Formula & Space group & Case & Method & Remark & Result & measured \\
\hline
fluorite-type platinum dialuminide & Fm3̄m & under 1.5 GPa & DFT-LDA & - & volume 17 Å³/atom & PtAl2 (Fm-3m) at ambient pressure: volume = 17.20 Å³/atom (diffraction) \\
tetragonal MgZnO₂ & P4̄m2 & (100) in-plane biaxial strain of +1.6% & DFT (PBEsol) & - & bulk modulus 123 GPa & - \\
rock-salt RbI & Fm-3m & - & DFT (PBEsol) & - & shear modulus (Hill average) 5.29 GPa; Young's modulus (Hill average) 13.68 GPa; elastic constant C11 27.32 GPa; elastic constant C12 2.92 GPa; elastic constant C44 2.78 GPa; Poisson's ratio (Hill average) 0.294 & shear modulus = 4.99 GPa (rock salt, 295 K, Hill average of measured single-crystal constants, ultrasonic pulse), Young's modulus = 13 GPa (polycrystal, 298 K), C11 = 25.56 GPa (cubic, single crystal, 300 K), C12 = 3.82 GPa (cubic, single crystal, 300 K), C44 = 2.79 GPa (NaCl type, single crystal, 298 K), Poisson's ratio = 0.304 (rock salt, 295 K, Hill average of measured single-crystal constants, ultrasonic pulse) \\
RuIrGeV & P4mm & - & DFT (PBEsol) & without LO-TO splitting & top optical phonon 299 cm-1 & - \\
cubic ScMg & Pm3̄m & cell parameters taken from ScAg & DFT (PBEsol) & - & elastic constant C44 69.97 GPa; Drude plasma energy (mean over directions) 4.409 eV; resistivity times mean free path, ρλ (mean over directions) 9.191 10⁻¹⁶ Ω m²; Poisson's ratio (Hill average) 0.314 & - \\
CaSiF6 & Fm-3m & - & r2SCAN meta-GGA & - & mean electron mass 0.63 m_e & - \\
B2 ZrRu & Pm-3m & -1.5% biaxial strain in the (001) plane & r2SCAN meta-GGA & - & resistivity times mean free path, ρλ (along c) 17.63 10⁻¹⁶ Ω m²; energy relative to the unstrained cell 9.179 meV/atom; mean in-plane stress, positive in tension -5.867 GPa & - \\
YCu & Pm-3m & - & DFT (PBEsol) & - & volume 20 Å³/atom & - \\
half-Heusler hafnium nickel tin & F4̄3m & (001) in-plane biaxial strain of +2.4% & revPBE & - & energy relative to the unstrained cell 18.47 meV/atom; mean in-plane stress, positive in tension 5.721 GPa & - \\
trigonal ScInAlN₃ & P3m1 & - & DFT (PBE) & - & lowest optical phonon at the zone centre (negative if imaginary) 126.2 cm⁻¹ & - \\
Ti₂AlC MAX phase & P6₃/mmc & (0001) in-plane biaxial strain of -1% & r2SCAN meta-GGA & - & volume 14 Å³/atom & - \\
cubic SrSn₃Te₄ & Pm3̄m & - & DFT (PBEsol) & - & elastic Debye temperature 204.7 K & - \\
tetragonal YScN₂ & P4̄m2 & - & DFT (PBEsol) & - & hole mass (harmonic mean over directions) 1.246 m_e; shear modulus (Hill average) 35.35 GPa; Young's modulus (Hill average) 97.38 GPa; elastic constant C11 197.8 GPa; elastic constant C12 82.83 GPa & - \\
rhombohedral MgCdGe₂O₆ & R3 & - & DFT (PBEsol) & - & theoretical band gap 2.5 eV & - \\
AlB2-type VB2 & P6/mmm & - & r2SCAN meta-GGA & - & volume 8 Å³/atom & volume = 7.93 Å³/atom (295 K, diffraction) \\
CsCl-type ZrOs & - & - & revTPSS & doubtful & mean Fermi velocity 9.452 10⁵ m/s & - \\
β-brass (CuZn) & - & (111) in-plane biaxial strain of -1% & DFT (PBEsol) & - & theoretical band gap 0.0 eV & unstrained CuZn (Pm-3m): band gap = 0 eV (metallic, no gap) \\
tetragonal GaAl₂BN₄ & I4̄2m & - & DFT (PBEsol) & - & theoretical band gap 3.0 eV & - \\
B2 YZn & Pm-3m & -2% biaxial strain in the (001) plane & DFT (PBEsol) & - & density 5.978 g/cm³; mean distance to the nearest neighbour 3.032 Å; shortest distance from Y to its first shell of neighbours 3.032 Å; longest distance from Y to its first shell of neighbours 3.032 Å & - \\
wurtzite AlN & P63mc & at 8 GPa & DFT (PBE) & - & volume 10 Å³/atom & AlN (P63mc) at ambient pressure: volume = 10.43 Å³/atom (diffraction) \\
rutile zinc fluoride & P4₂/mnm & under 6 GPa & DFT (PBEsol) & - & theoretical smallest direct gap 3.408 eV & ZnF2 (P42/mnm) at ambient pressure: band gap = 7.0 eV \\
cubic Mo₃TiN₄ & Pm3̄m & - & r2SCAN meta-GGA & - & volume 10 Å³/atom & - \\
antifluorite Li2Se & Fm-3m & -1% biaxial strain in the (111) plane & PBE+D3(BJ) & - & theoretical smallest direct gap 3.744 eV & - \\
cubic Ta₃NbRu₄Sb₄ & P4̄3m & - & DFT (PBEsol) & - & hole mass (harmonic mean over directions) 0.660 m_e; shear modulus (Hill average) 74.76 GPa; Young's modulus (Hill average) 198.6 GPa; highest zone-centre vibration of the computed cell 259.1 cm⁻¹; energy of mixing from TaRuSb and NbRuSb in the F-43m structure -0.800 meV/atom; Poisson's ratio (Hill average) 0.328 & - \\